Simulation summary

| crystal | symmetry | case | functional | remark | result | lab value |
|---|---|---|---|---|---|---|
| TiSi3C4 | R3m | - | DFT (PBEsol) | - | bulk modulus 205 GPa | - |
| hexagonal Au5Mn | P-62m | at 3 GPa | MACE-MPA-0 (machine-learned potential) | without LO-TO splitting | highest zone-center phonon frequency 154 cm-1 | - |
| rhombohedral GaRhSr2 | R3m | - | hybrid DFT (HSE06) | - | formation energy -0.54 eV/atom | - |
| monoclinic AcLaLi4Cs2As4 | C2/m | - | hybrid DFT (HSE06) | - | computed band gap 1.53 eV | - |
| tetragonal NiPd5 | P4/mmm | - | EAM (force field) | - | lowest optical phonon at the zone centre (negative if imaginary) 69.83 cm⁻¹ | - |
| half-Heusler SnPdTi | - | - | DFT (LDA) | - | volume 18.7 Å³/atom | - |
| orthorhombic GaCuMo2 | Pmmm | - | PET-MAD-S 1.6 (machine-learned potential) | - | lowest optical phonon at the zone centre (negative if imaginary) 49.91 cm⁻¹ | - |
| orthorhombic ordered In0.5Al0.5P0.5As0.5 | Pmm2 | - | DFT (r2SCAN) | without LO-TO splitting | highest zone-center phonon frequency 400 cm-1 | - |
| tetragonal ZnCu2Sc3 | P4/mmm | - | DFT (PBEsol) | without LO-TO splitting | highest zone-center phonon frequency 234 cm-1 | - |
| rhombohedral SnCuS3 | R-3 | - | r2SCAN-L | - | density of states within about 0.2 eV of the Fermi level 0.701 states/eV per atom | - |
| tetragonal ordered SnSe0.25Te0.75 | P4/mmm | - | DFT (r2SCAN) | - | volume 31.1 Å³/atom | - |
| tetragonal RuB (ruthenium monoboride) | I41md | - | DFT (PBEsol) | - | density of states within about 0.2 eV of the Fermi level 0.638 states/eV per atom; mean Fermi velocity 3.150 10⁵ m/s; Drude plasma energy (mean over directions) 4.675 eV; Drude plasma energy (in the basal plane) 5.058 eV; Drude plasma energy (along c) 3.793 eV; resistivity times mean free path, ρλ (mean over directions) 9.588 10⁻¹⁶ Ω m² | - |
| trigonal Al2GaP3 | P3m1 | -1.2% biaxial strain in the (0001) plane | HSE06+BSE | - | refractive index at 589 nm with excitons 3.235 | - |
| Rb3Br2Cl | Cmcm | - | SevenNet-l3i5 (machine-learned potential) | without LO-TO splitting | highest zone-center phonon frequency 105 cm-1 | - |
| cubic ZnCuTiMg | F-43m | at 20 GPa | OFR2 | - | volume 12.9 Å³/atom | - |
| orthorhombic Bi2Ca4BaO2 | Pmm2 | - | MACE-MPA-0 (machine-learned potential) | - | elastic Debye temperature 229.0 K | - |
| VPt3 | Pm-3m | +1.5% uniaxial strain along [001] | DFT (PBEsol) | - | volume 14.6 Å³/atom | unstrained VPt3 (Pm-3m): volume 14.59 Å³/atom (diffraction) |
| GdAuF6 | R-3 | - | DFT (r2SCAN) | doubtful: it relaxed to a cell whose proportions differ from the given one's by over 8% | formation energy -2.60 eV/atom | - |
| MgAgAs-type PtTiGe | - | -1.5% biaxial strain in the (110) plane | DFT (PBEsol) | - | computed smallest direct gap 1.754 eV | - |
| hexagonal IrGe2 | P6/mmm | - | RPA@r2SCAN | - | energy relative to the Fm-3m structure 818.4 meV/atom | - |
| monoclinic Ta6O | C2/m | -2.4% biaxial strain in the (001) plane | DFT (PBEsol) | - | density of states within about 0.2 eV of the Fermi level 0.522 states/eV per atom; energy relative to the unstrained cell 20.58 meV/atom; mean in-plane stress, positive in tension -8.906 GPa | - |
| rhombohedral ordered Mg0.25Cd0.75S0.5Se0.5 | R3m | - | SG4 | - | volume 25.9 Å³/atom | - |
| LaCuNiGe2 | I-4m2 | - | hybrid DFT (HSE06) | - | density of states within about 0.2 eV of the Fermi level 0.337 states/eV per atom | - |
| orthorhombic AgPtCoSc | Pmmm | - | r2SCAN+rVV10 | - | net magnetic moment 0.27 μB/atom | - |
| L12 Fe3Ge | - | -3% uniaxial strain along [111], other dimensions held | DFT (LDA) | - | net magnetic moment 1.52 μB/atom | unstrained Fe3Ge (cubic L1_2 (ε1), Pm-3m): saturation moment per atom 1.65 μB (0 K) |
| monoclinic Zn3SeS2 | Cc | - | SevenNet-0+D3(BJ) (machine-learned potential) | - | volume 20.5 Å³/atom | - |
| rhombohedral Mn (manganese) | R-3m | at 10 GPa | DFT (PBEsol) | - | density of states within about 0.2 eV of the Fermi level 1.333 states/eV per atom; mean Fermi velocity 3.060 10⁵ m/s | - |
| Sc2ZnO4 | R3m | - | TM | - | volume 12.4 Å³/atom | - |
| tetragonal Pd2V3 | I4/mmm | - | BEEF-vdW | - | density of states within about 0.4 eV of the Fermi level 0.928 states/eV per atom | - |
| trigonal ScK2CsP2O8 | P-3m1 | - | DFT (PBEsol) | without LO-TO splitting | highest zone-center phonon frequency 1140 cm-1 | - |
| Ag2ZnGeTe4 | I-4 | - | DFT (r2SCAN) | - | volume 30.5 Å³/atom | - |
| BaAl2C2 | P-3m1 | - | DFT (r2SCAN) | - | density 4.687 g/cm³; mean distance to the nearest neighbour 2.282 Å; lattice constant a 3.551 Å; lattice constant c 6.987 Å; mean distance from the Ba site to its 18 nearest neighbours 3.303 Å | - |